Computed values

crystal, symmetry, case, functional, result, experiment
trigonal K2TeSe, "P31m, #157", -, "an independent-particle absorption spectrum (r2SCAN, shifted to HSE06's gap)", calculated offset of the absorption edge above Eg 2.25 eV; optical anisotropy Δn (589 nm) 0.907; n(589 nm) 2.25, -
GaSe, P-6m2, -, "an independent-particle absorption spectrum (r2SCAN, shifted to HSE06's gap)", calculated offset of the absorption edge above Eg 0.33 eV; optical anisotropy Δn (589 nm) 0.049; n(589 nm) 2.94, "size of the birefringence 0.34, refractive index 2.506 (at 1000 nm, along c, Mueller-matrix imaging ellipsometry)"
NaInBr2, I41/amd, -, "an independent-particle absorption spectrum (r2SCAN, shifted to HSE06's gap)", calculated offset of the absorption edge above Eg 0.01 eV; optical anisotropy Δn (589 nm) 0.447; n(589 nm) 2.46, -
trigonal Sn4W7S14Cl8, "P3, #143", -, "an independent-particle absorption spectrum (r2SCAN+rVV10, shifted to HSE06's gap)", calculated offset of the absorption edge above Eg 0.10 eV; optical anisotropy Δn (589 nm) 0.825; n(589 nm) 3.07, -
monoclinic Na2FeRhO4, "P2/m, #10", "gap: HSE06, wavelength: 193, thickness: 500", "an independent-particle absorption spectrum (r2SCAN+U, shifted to HSE06's gap)", calculated offset of the absorption edge above Eg 0.02 eV; n(193 nm) 2.74; optical anisotropy Δn (193 nm) 0.263, -
Ga4As4H4IBr3, Pm, -, "an independent-particle absorption spectrum (r2SCAN+rVV10, shifted to HSE06's gap)", calculated offset of the absorption edge above Eg 0.31 eV; optical anisotropy Δn (589 nm) 0.561; n(589 nm) 2.69, -
monoclinic In8Te12S3, "C2/c, #15", -, "an independent-particle absorption spectrum (r2SCAN+rVV10, shifted to HSE06's gap)", calculated offset of the absorption edge above Eg 0.01 eV; optical anisotropy Δn (589 nm) 2.061; n(589 nm) 3.67, -
monoclinic Tl2BeSiS4, "C2, #5", -, "an independent-particle absorption spectrum (r2SCAN, shifted to HSE06's gap)", calculated offset of the absorption edge above Eg 0.10 eV; optical anisotropy Δn (589 nm) 0.087; n(589 nm) 2.52, -
trigonal ZnGa4Se5, "P3m1, #156", -, "an independent-particle absorption spectrum (r2SCAN, shifted to HSE06's gap)", calculated offset of the absorption edge above Eg 0.14 eV; optical anisotropy Δn (589 nm) 0.343; n(589 nm) 3.13, -
Ga2SnSe3, R3m, -, "an independent-particle absorption spectrum (r2SCAN+rVV10, shifted to HSE06's gap)", calculated offset of the absorption edge above Eg 0.41 eV; optical anisotropy Δn (589 nm) 0.103; n(589 nm) 3.05, -
Mg19BeSe19S, R3m, "gap: G0W0, wavelength: 589, thickness: 500", "an independent-particle absorption spectrum (r2SCAN, shifted to G0W0's gap)", calculated offset of the absorption edge above Eg 1.91 eV; n(589 nm) 2.38; optical anisotropy Δn (589 nm) 0.013, -
rhombohedral ZrTiV2O6, "R3, #146", -, r2SCAN+U, calculated offset of the absorption edge above Eg 0.11 eV; optical anisotropy Δn (589 nm) 1.111; n(589 nm) 0.79, -
orthorhombic YInSiO4, "Pnma, #62", -, "an independent-particle absorption spectrum (r2SCAN, shifted to HSE06's gap)", calculated offset of the absorption edge above Eg 0.00 eV; optical anisotropy Δn (589 nm) 0.946; n(589 nm) 2.52, -
CoFe3Rh8O16, P-4m2, "gap: HSE06, wavelength: 496, thickness: 200", "an independent-particle absorption spectrum (r2SCAN+U, shifted to HSE06's gap)", calculated offset of the absorption edge above Eg 0.08 eV; n(496 nm) 2.98; optical anisotropy Δn (496 nm) 0.066, -
triclinic Mg3CdZn4Si6As12S2, "P1, #1", "gap: own, wavelength: 589, thickness: 500", r2SCAN, calculated offset of the absorption edge above Eg 0.14 eV; calculated Kane energy at the minimum direct band gap 4.09 eV; n(589 nm) 3.24; optical anisotropy Δn (589 nm) 0.064, -
GaGeSe, P-3m1, -, "an independent-particle absorption spectrum (r2SCAN+D4, shifted to HSE06's gap)", calculated offset of the absorption edge above Eg 0.29 eV; optical anisotropy Δn (589 nm) 0.014; n(589 nm) 3.39, -
tetragonal Na2BaS4, "I4/mcm, #140", -, "an independent-particle absorption spectrum (r2SCAN+rVV10, shifted to HSE06's gap)", calculated offset of the absorption edge above Eg 0.53 eV; optical anisotropy Δn (589 nm) 0.219; n(589 nm) 2.13, -
triclinic Ge4Se3S, "P-1, #2", -, "an independent-particle absorption spectrum (r2SCAN+D4, shifted to HSE06's gap)", calculated offset of the absorption edge above Eg 0.52 eV; optical anisotropy Δn (589 nm) 0.296; n(589 nm) 4.30, -
trigonal GeAsH, "P3m1, #156", -, "an independent-particle absorption spectrum (r2SCAN+rVV10, shifted to HSE06's gap)", calculated offset of the absorption edge above Eg 0.28 eV; optical anisotropy Δn (589 nm) 0.769; n(589 nm) 3.00, -
YZr3Ni5Sb5, P1, -, "an independent-particle absorption spectrum (r2SCAN, shifted to HSE06's gap)", calculated offset of the absorption edge above Eg 0.63 eV; optical anisotropy Δn (589 nm) 0.191; n(589 nm) 4.91, -
monoclinic LaTcO5, "Cc, #9", -, "an independent-particle absorption spectrum (r2SCAN, shifted to HSE06's gap)", calculated offset of the absorption edge above Eg 0.31 eV; optical anisotropy Δn (589 nm) 0.442; n(589 nm) 2.49, -
triclinic Hf8O15, "P1, #1", -, "an independent-particle absorption spectrum (r2SCAN, shifted to G0W0's gap)", calculated offset of the absorption edge above Eg 0.08 eV; optical anisotropy Δn (230 nm) 0.146; n(230 nm) 2.30, -
monoclinic MoB2O6, "C2, #5", "gap: HSE06, wavelength: 589, thickness: 500", "an independent-particle absorption spectrum (r2SCAN, shifted to HSE06's gap)", calculated offset of the absorption edge above Eg 0.09 eV; n(589 nm) 1.71; optical anisotropy Δn (589 nm) 0.042, -
YCuO3, Pnma, -, r2SCAN+U, calculated offset of the absorption edge above Eg 0.16 eV; optical anisotropy Δn (589 nm) 0.294; n(589 nm) 2.16, -
trigonal In2WO4, "P-3m1, #164", -, "an independent-particle absorption spectrum (r2SCAN, shifted to HSE06's gap)", calculated offset of the absorption edge above Eg 0.47 eV; optical anisotropy Δn (589 nm) 0.156; n(589 nm) 2.29, -
trigonal LiLuMg18Se16S4, "P3m1, #156", "gap: G0W0, wavelength: 589, thickness: 500", "an independent-particle absorption spectrum (r2SCAN, shifted to G0W0's gap)", calculated offset of the absorption edge above Eg 3.06 eV; n(589 nm) 2.35; optical anisotropy Δn (589 nm) 0.015, -
ilmenite-type CuVO3, "R-3, #148", "gap: G0W0, wavelength: 589, thickness: 30", "an independent-particle absorption spectrum (r2SCAN+U, shifted to G0W0's gap)", calculated offset of the absorption edge above Eg 0.08 eV; n(589 nm) 1.54; optical anisotropy Δn (589 nm) 0.376, -
BaCuScTeSe2, Cmcm, -, "an independent-particle absorption spectrum (r2SCAN+rVV10, shifted to HSE06's gap)", calculated offset of the absorption edge above Eg 0.97 eV; optical anisotropy Δn (589 nm) 0.607; n(589 nm) 3.34, -
MnFe2TiO6, R3, -, r2SCAN+U, calculated offset of the absorption edge above Eg 0.05 eV; optical anisotropy Δn (589 nm) 0.079; n(589 nm) 2.36, -
tetragonal Ta2O3Cl3, "P4/mmm, #123", "gap: G0W0, wavelength: 589, thickness: 500", "an independent-particle absorption spectrum (r2SCAN, shifted to G0W0's gap)", calculated offset of the absorption edge above Eg 0.10 eV; n(589 nm) 1.78; optical anisotropy Δn (589 nm) 0.022, -
trigonal Rb3MgTiBr9, "P3m1, #156", -, "an independent-particle absorption spectrum (r2SCAN, shifted to HSE06's gap)", calculated offset of the absorption edge above Eg 0.09 eV; optical anisotropy Δn (589 nm) 0.037; n(589 nm) 2.09, -
hexagonal RbKTe2, "P-62m, #189", -, "an independent-particle absorption spectrum (r2SCAN+rVV10, shifted to HSE06's gap)", calculated offset of the absorption edge above Eg 1.91 eV; optical anisotropy Δn (589 nm) 1.156; n(589 nm) 2.37, -